Computed values

TiVC in #166 by PBEsol (remark: without LO-TO splitting) → highest Γ-point phonon frequency 705 1/cm
B3 magnesium selenide, -1.2% biaxial strain parallel to (001) by r2SCAN (remark: without LO-TO splitting) → highest Γ-point phonon frequency 281 1/cm
Ge13C in I-4m2, -2% biaxial strain in the (001) plane by PET-OMAD-S (machine-learned potential) (remark: without LO-TO splitting) → highest Γ-point phonon frequency 501 1/cm
elemental silicon in #55 by r2SCAN (remark: without LO-TO splitting) → highest Γ-point phonon frequency 533 1/cm [measured: Si (diamond, Fd-3m): highest zone-centre phonon = 520.2 cm⁻¹ (single crystal, 298 K, Raman scattering)]
V4W in R-3m by PBEsol (remark: without LO-TO splitting) → highest Γ-point phonon frequency 267 1/cm
Al$_4$NPAs$_2$ in #38 by r2SCAN (remark: without LO-TO splitting) → highest Γ-point phonon frequency 552 1/cm
silver aluminum ditelluride in #31, +1.6% biaxial strain parallel to (100) by PET-OMat-S (machine-learned potential) (remark: without LO-TO splitting) → highest Γ-point phonon frequency 330 1/cm
GaScSe2O6F2 in Pm by SevenNet-0 (machine-learned potential) (remark: without LO-TO splitting) → highest Γ-point phonon frequency 831 1/cm
Ca$_2$HgO$_2$Cl$_2$ in #12 by r2SCAN (remark: without LO-TO splitting) → highest Γ-point phonon frequency 602 1/cm
CdMg$_2$Se$_2$Te in #36 by r2SCAN (remark: without LO-TO splitting) → highest Γ-point phonon frequency 290 1/cm
SrCAs$_2$ in #166 by r2SCAN (remark: without LO-TO splitting) → highest Γ-point phonon frequency 1152 1/cm
CdZn$_4$Te$_5$ in #160 by r2SCAN (remark: without LO-TO splitting) → highest Γ-point phonon frequency 195 1/cm
BaAgAuF6 in C2, +4.5% shear strain between [001] and [010] by PBEsol (remark: without LO-TO splitting) → highest Γ-point phonon frequency 588 1/cm
chalcopyrite AgGaSe2 in I-42d, at 1.5 GPa by MACE-MPA-0 (machine-learned potential) (remark: without LO-TO splitting) → highest Γ-point phonon frequency 227 1/cm [measured: AgGaSe2 (I-42d) at ambient pressure: highest zone-centre phonon = 252.1 cm⁻¹ (polarised infrared spectroscopy)]
Sn$_2$Cd$_2$SSe$_3$ in #160 by r2SCAN (remark: without LO-TO splitting) → highest Γ-point phonon frequency 211 1/cm
K$_2$NbRuO$_6$ in #225 by SevenNet-0 (machine-learned potential) (remark: without LO-TO splitting) → highest Γ-point phonon frequency 811 1/cm
MoVC in #11 by HSE06 (remark: without LO-TO splitting) → highest Γ-point phonon frequency 736 1/cm
NaCoF$_6$ in #148 by PBEsol (remark: without LO-TO splitting) → highest Γ-point phonon frequency 662 1/cm
TiRu$_2$ in #65 by PBEsol (remark: without LO-TO splitting) → highest Γ-point phonon frequency 248 1/cm
Cr$_4$C$_5$ in #87 by HSE06 (remark: without LO-TO splitting) → highest Γ-point phonon frequency 703 1/cm
Cd$_5$S$_2$Se$_2$Te in #160 by r2SCAN (remark: without LO-TO splitting) → highest Γ-point phonon frequency 237 1/cm
copper germanium sulphide in #44, under uniaxial strain of -2.25% in the [010] direction by r2SCAN (remark: without LO-TO splitting) → highest Γ-point phonon frequency 408 1/cm
Cu2GeTe3 in Imm2, -2% biaxial strain in the (010) plane by PBEsol (remark: without LO-TO splitting) → highest Γ-point phonon frequency 220 1/cm
Ge$_7$C in #38 by r2SCAN (remark: without LO-TO splitting) → highest Γ-point phonon frequency 534 1/cm